With PET-MAD-S 1.6 (machine-learned potential), we obtain for AlHg₂ (Cmmm) (remark: without LO-TO splitting) a highest optical phonon frequency at Γ of 200 cm-1.
With SOGGA11, we obtain for TiGe₂ (I4/mmm) (same cell size and shape as WGe₂) a theoretical VBM–CBM gap of 0.0 eV. In experiments on unstrained TiGe2 (Fddd), the band gap is 0 eV (metallic, no gap).
Calculations on CuCdOS (P4/nmm) with HSE06 (remark: doubtful: it relaxed to a cell whose proportions differ from the given one's by over 8%; without LO-TO splitting) yield a highest optical phonon frequency at Γ of 618 cm-1.
With r2SCAN+D3(BJ), we obtain for NbO2At (Cmcm) a volume of 20 Å3/atom.
Calculations on VAu₃Se₄ (P4̄3m) (+1.5% equibiaxial strain in (110)) with HSE06 (remark: without LO-TO splitting) yield a highest optical phonon frequency at Γ of 301 cm-1.
Calculations on ordered Hf₀.₇₅Ti₀.₂₅C (Pm3̄m) with HSE06 yield a theoretical VBM–CBM gap of 0.0 eV.
Calculations on SnInSrH (P3m1) with r²SCAN yield a volume of 25 Å3/atom.
With PBEsol, we obtain for Sc₂Zr₄C₃ (C2/m) a density of states within about 0.2 eV of the Fermi energy of 0.706 states/eV per atom.
With HSE06, we obtain for rock-salt SrO (Fm-3m) (+2.25% uniaxial strain along [001]) a theoretical VBM–CBM gap of 4.7 eV. In the lab, unstrained SrO (Fm-3m) shows a band gap of 6.0 eV.
With HSE06+BSE, we obtain for InSc₂N₃ (Immm) (-1.6% equibiaxial strain in (010)) a n at 589 nm including e–h interaction of 3.050.
Calculations on In₅YMg₂O₂ (I4/mmm) with r2SCAN+rVV10 (remark: doubtful: it includes the strain energy of another functional's geometry) yield an enthalpy of formation of -0.6 eV/atom.
With PBEsol, we obtain for Mo₅Ti₂Ta (I4/mmm) a bulk elastic modulus of 226 GPa.
With RS-DDH, we obtain for Cd₂ZnSe₃ (P3m1) (under uniaxial strain of -3% in the [0001] direction) a theoretical VBM–CBM gap of 1.7 eV. Experiment gives unstrained Cd2ZnSe3 (alloy, P63mc) a band gap of 1.99 eV (295 K, photoluminescence).
Calculations on Al₅MoTi₂ (I4/mmm) with SCAN+rVV10 (remark: doubtful: it includes the strain energy of another functional's geometry) yield an enthalpy of formation of -0.3 eV/atom.
With PET-OMat-S (machine-learned potential), we obtain for Ni₂IrRu₃ (P3m1) a Hill-averaged shear modulus G_H of 126.2 GPa, an E_Hill of 326.0 GPa, an elastic constant C11 of 464.7 GPa, an elastic constant C12 of 172.0 GPa, an elastic constant C13 of 154.6 GPa and an elastic constant C33 of 459.6 GPa.
With AM05, we obtain for CuAuSc₂Ge₂ (P3m1) a density of states within about 0.2 eV of the Fermi energy of 0.229 states/eV per atom.
Calculations on MgRa₂F₆ (I4/mmm) with PET-MAD-S 1.6 (machine-learned potential) (remark: without LO-TO splitting) yield a highest optical phonon frequency at Γ of 499 cm-1.
Calculations on Mg₂CaSb₂O₈ (P3̄) with optPBE-vdW (remark: doubtful) yield a hole effective mass (harmonic mean over directions) of 5.753 m₀.
Calculations on AlGa₂InN₂As₂ (Pm) with r²SCAN (remark: without LO-TO splitting) yield a highest optical phonon frequency at Γ of 524 cm-1.
With LAK, we obtain for CuMo (Amm2) (same cell size and shape as MoAg) a density of states within about 0.2 eV of the Fermi energy of 0.639 states/eV per atom.
Calculations on SrMgAu2Si2 (P-3m1) with r²SCAN yield a density of states within about 0.2 eV of the Fermi energy of 0.350 states/eV per atom.
With SevenNet-0 (machine-learned potential), we obtain for Al₄Ni₅Si (P4/mmm) an elastic constant C44 of 69.74 GPa and a Poisson's ratio (Voigt–Reuss–Hill average) of 0.414.
With PBEsol, we obtain for ScNaTe₂ (P3̄m1) a hole effective mass (harmonic mean over directions) of 0.250 m₀, a Hill-averaged shear modulus G_H of 21.22 GPa, an E_Hill of 53.06 GPa, an elastic constant C11 of 68.87 GPa and an elastic constant C12 of 24.74 GPa.
Calculations on SnSi7C8 (P-4m2) with GFN1-xTB (tight binding) yield a lowest optical phonon frequency at Γ (imaginary shown as negative) of 94.43 cm-1.
Calculations on BTeF (R3m) with ωB97X yield a theoretical minimum direct band gap of 7.924 eV.
With HSE06, we obtain for SnAgRh₂ (Fm3̄m) a theoretical VBM–CBM gap of 0.0 eV.
With PET-MAD-S 1.6 (machine-learned potential), we obtain for ZnPb₂SSe₂ (Imm2) a lowest optical phonon frequency at Γ (imaginary shown as negative) of -98.86 cm-1.
With PET-OMAD-S+D3(BJ) (machine-learned potential), we obtain for wurtz-stannite CdAg₂SiS₄ (-0.8% equibiaxial strain in (010)) a volume of 21 Å3/atom.
Calculations on AuCNS (R3m) with PBEsol yield an average electron effective mass of 0.48 m₀.
Calculations on SnCdMg₂Te₄ (P2/m) with PBEsol yield a bulk elastic modulus of 50 GPa.
With SevenNet-l3i5 (machine-learned potential), we obtain for ordered PbS₀.₆Se₀.₄ (R3̄m) (uniaxial [0001] strain of -4.5%, laterally clamped) a strain-induced change in total energy of 12.82 meV per atom and a uniaxial normal stress (compression negative) of -3.279 GPa.
Calculations on Rb2Li2Cd2SeS3 (C2) with r²SCAN yield an enthalpy of formation of -1.2 eV/atom.